Calculated properties

wurtzite-derived Zn3MoN4 by HSE06 => theoretical energy band gap 3.3 eV
Gd2Al3Si4 [Cmce, #64], (101)-oriented surface by r2SCAN (remark: on (101), next to Gd and Si) => H2 dissociation barrier relative to the adsorbed molecule at the r2SCAN level 0.43 eV, ΔE‡_diss from H2(g) (r²SCAN) 0.257 eV, r2SCAN saddle-point energy for H2 dissociation 0.26 eV
Bi6TeO12 [R-3] by r2SCAN => mass density 8.79 g/cm3, formation energy ΔEcp relative to the most competing phases 12 meV/atom, atomisation energy per atom 3.91 eV/atom
Ge3TeSe2 [P3m1, #156] by HSE06 => theoretical Eg^dir 0.90 eV, theoretical band gap with SOC 0.52 eV
InGaAsP [R3m, #160] by HSE06 => theoretical energy band gap 0.7 eV
Na3LuF6 [R3] by DD-r2SCANH with spin-orbit coupling => theoretical energy band gap 12.8 eV
La3Mg5 [Cmmm, #65] by r2SCAN => ΔEf -0.1 eV/atom
W2FeB2 [Immm, #71] by r2SCAN => bulk modulus K 318 GPa
CaZrV2O8 [I-4m2, #119] by r2SCAN => mass density 3.97 g/cm3, formation energy ΔEcp relative to the most competing phases -11 meV/atom, atomisation energy per atom 6.39 eV/atom
TlCu2O2 [Pbcm, #57] by r2SCAN => mean atomic volume 15 Å³ per atom [experiment: TlCu2O2 (Imma): volume = 14.99 Å³/atom (diffraction)]
SmMoO4F [P2_1/c, #14] by HSE06 => mass density 5.28 g/cm3
PtTe7Se32 [P1, #1] by r2SCAN+rVV10 => ΔEf 0.1 eV/atom